First-principles data

crystal & symmetry & case & functional & remark & result & observed \\
\hline
Sc2Ag3 & I4/mmm & - & r²SCAN-L & - & volume 19.4 Å³/atom & - \\
SnSe2 & I-42d & -3% uniaxial strain along [110] & PET-OMat-S (machine-learned potential) & - & volume 33.8 Å³/atom & unstrained SnSe2 (P-3m1): volume = 25.74 Å³/atom (diffraction) \\
BeZn4Se5 & R3m & - & r²SCAN & without LO-TO splitting & highest zone-center phonon 525 cm-1 & - \\
PbHg2TeSSe & P2_1 & - & PBEsol & - & volume 30.6 Å³/atom & - \\
copper(I) iodide (CuI) & F-43m & using the CuAt cell parameters & SOGGA & without LO-TO splitting & highest zone-center phonon 107 cm-1 & unstrained CuI (F-43m): highest zone-centre phonon = 133 cm⁻¹ (single crystal, 80 K, Raman) \\
CaMg2Y3Te3Se3 & Cm & - & r²SCAN & - & density of states within about 0.4 eV of the Fermi level 0.423 states/eV per atom; highest zone-centre vibration of the computed cell 211.8 cm⁻¹; energy of mixing from CaYTeSe and MgYTeSe in the R3m structure 6.213 meV/atom & - \\
Pd2AgAu & P2/m & - & BLYP & - & density of states within about 0.4 eV of the Fermi level 0.638 states/eV per atom & - \\
LiScNiSn & F-43m & - & PBEsol & - & elastic constant C44 87.46 GPa; Poisson's ratio (Hill average) 0.214; longitudinal speed of sound in a polycrystal 5.591 km/s; transverse speed of sound in a polycrystal 3.372 km/s; elastic Debye temperature 447.9 K & - \\